Compound; Symmetry; System; Functional; Remark; Result; observed
GaSb3S3Te3; Pm; under uniaxial strain of -0.5% in the [010] direction; r2SCAN+D3(BJ); -; average volume per atom 27.4 Å^3/atom; -
Cs2CoSeSF; Cm; under uniaxial strain of +1% in the [11-20] direction; PBEsol; doubtful: it relaxed to a cell whose proportions differ from the given one's by over 8%; "orientationally averaged effective hole mass (harmonic average) 2.628 mₑ; total energy per atom referenced to zero strain 0.479 meV/atom; σ_uniaxial (tensile > 0) 0.690 GPa"; -
L12 HfPt3; Pm-3m; -; MACE-MPA-0 (machine-learned potential); -; average volume per atom 16.3 Å^3/atom; HfPt3 (P63/mmc): volume 15.83 Å³/atom (diffraction)
NiZr4N5; I4/m; -; MS0; doubtful: it includes the strain energy of another functional's geometry; ΔHf -1.44 eV per atom; -